First-principles data

Within HSE06, SnO [P21/c] is found to have a net moment of 0.00 μB/atom. Within isotropic Eliashberg theory in r2SCAN, CuTlInGa3 [P4/nmm, no. 129] is found to have a superconducting temperature by isotropic Eliashberg theory of 2.9 K. Within r2SCAN, Ag3O2 [R-3m, no. 166] is found to have a density of 7.16 g/cm³, a cohesive energy of 2.89 eV/atom and a states at Fermi level of 0.592 per eV per atom. Within r2SCAN+rVV10, TlVTeO5 [Cc, no. 9] is found to have a volume of 15.3 Å³/atom. orthorhombic Ru2Ge3 was studied in r2SCAN+rVV10, where its volume equals 15.1 Å³/atom. When it is measured, the volume is 15.11 Å³/atom (diffraction). Within r2SCAN+rVV10, ScI3Cl2 [C2/m, no. 12] (remark: without LO-TO splitting) is found to have a top optical phonon of 292 cm-1. Within r2SCAN+rVV10, AgNbBr6 [R-3, no. 148] is found to have a volume of 28.0 Å³/atom. CdN2 [Pnnm, no. 58] (spin polarisation off) was studied in r2SCAN+rVV10, where its volume equals 12.6 Å³/atom. Na4C2N4H2(CN2) [C2, no. 5] was studied in r2SCAN, where its calculated band gap equals 3.37 eV. KYCu2P2 [P-3m1] was studied in r2SCAN, where its volume equals 20.1 Å³/atom. Li2NiF4 [I4/mmm, no. 139] (compare: mixture) was studied in PBE against the same mixture, where its energy in PBE above the mixture of its competing phases equals 23 meV per atom. HoCoPd6 [Fm-3m, no. 225] was studied in r2SCAN, where its energy of formation equals -0.42 eV/atom. Sr2GaGeN [P21/m, no. 11] was studied in r2SCAN, where its mean electron mass equals 0.56 m_e. Within r2SCAN+rVV10, Cs3Bi2Br9 perovskite is found to have a density of 4.82 g/cm³, an energy above competing phases of -19 meV/atom and a cohesive energy of 2.91 eV/atom. Experimentally, Cs3Bi2Br9 (P-3m1) has a density of 4.65 g/cm³. Within PBEsol, fluorite-type NbH2 [Fm-3m, no. 225] is found to have a phonon-limited resistivity at 300 K along the best direction of 11.38 μΩ cm, a ratio of the highest to the lowest resistivity by direction of 1.00, a phonon-limited resistivity at 77 K by Ziman's formula of 1.42 μΩ cm, a rise of the phonon-limited resistivity with temperature at 300 K of 0.39 % per K, a Drude lifetime of the electrons at 300 K of 11.8 fs and a plasma energy in PBEsol of 6.02 eV. Within r2SCAN+D4, BiBr2Cl [C2/m, no. 12] is found to have a net moment of 0.00 μB/atom. Cu2ZrTeI4 [I4] was studied in PBEsol, where its density equals 5.91 g/cm³. Within r2SCAN, LaRh2Si2 [I4/mmm, no. 139] is found to have a volume of 17.6 Å³/atom. Within r2SCAN, KNaSe [P4/nmm] is found to have an electronic permittivity of 3.54. KY(CO3)F2 [R3m, no. 160] (gap: HSE06) was studied in the Bethe-Salpeter equation (on r2SCAN's bands, from HSE06's gap), where its photon energy of the first bright exciton (counted from HSE06's gap) equals 6.04 eV. LaHI2 [P63/mmc, no. 194] was studied in r2SCAN+D4, where its lowest optical vibration at Γ equals 14 cm⁻¹ and its highest vibration at Γ, with the longitudinal shift equals 954 cm⁻¹. Lu2CdIn4Sn [I4/mmm, no. 139] was studied in r2SCAN+rVV10, where its lowest plasma frequency of any direction equals 5.17 eV, its highest plasma frequency of any direction equals 5.64 eV, its root-mean-square Fermi velocity equals 7.85 10⁵ m/s, its resistivity times mean free path equals 14.6 10⁻¹⁶ Ω m², its resistivity times mean free path, along the best axis equals 13.4 10⁻¹⁶ Ω m² and its resistivity times mean free path, along the worst axis equals 15.3 10⁻¹⁶ Ω m². RuC [F-43m] was studied in r2SCAN, where its energy of formation equals 0.37 eV/atom. monoclinic SiAs [C2/m] was studied in r2SCAN+rVV10, where its lowest optical vibration at Γ equals 68 cm⁻¹ and its highest vibration at Γ, with the longitudinal shift equals 521 cm⁻¹. Within r2SCAN+rVV10, Na2CuSb [Cmcm, no. 63] is found to have a net moment of 0.00 μB/atom. BaHgS2 [Pmc21, no. 26] was studied in r2SCAN, static, by perturbation theory, where its powder's static d equals 11.62 pm/V and its largest static d for like polarisations equals 18.80 pm/V. Within r2SCAN+rVV10, PbO [Pmn21, no. 31] is found to have a density of 9.86 g/cm³, an energy above competing phases of 35 meV/atom and a cohesive energy of 4.21 eV/atom. Experiment gives PbO (phase not stated) a cohesive energy of 661.5 kJ/mol (298 K). Experiment gives PbO (red, tetragonal (litharge), P4/nmm) a density of 9.35 g/cm³ (303 K, X-ray). Within r2SCAN, KTl2ScCl6 [Fm-3m, no. 225] is found to have a density of 3.79 g/cm³ and a cohesive energy of 3.57 eV/atom. ZnGa6Al [Pm, no. 6] was studied in r2SCAN+rVV10, where its highest plasma frequency of any direction equals 6.99 eV and its difference between the highest and the lowest plasma frequency equals 3.98 eV. CdGa3Sb4 [P-43m, no. 215] was studied in r2SCAN, where its density equals 5.59 g/cm³, its cohesive energy equals 2.61 eV/atom and its states at Fermi level equals 0.454 per eV per atom. Zr2Cu [I4/mmm, no. 139] was studied in r2SCAN, for the best-conducting or the mean polarisation, where its energy of the lowest plasmon for the best-conducting or the mean polarisation equals 15.58 eV. Within r2SCAN+rVV10, ThOTe [P4/nmm, no. 129] is found to have a net moment of 0.00 μB/atom.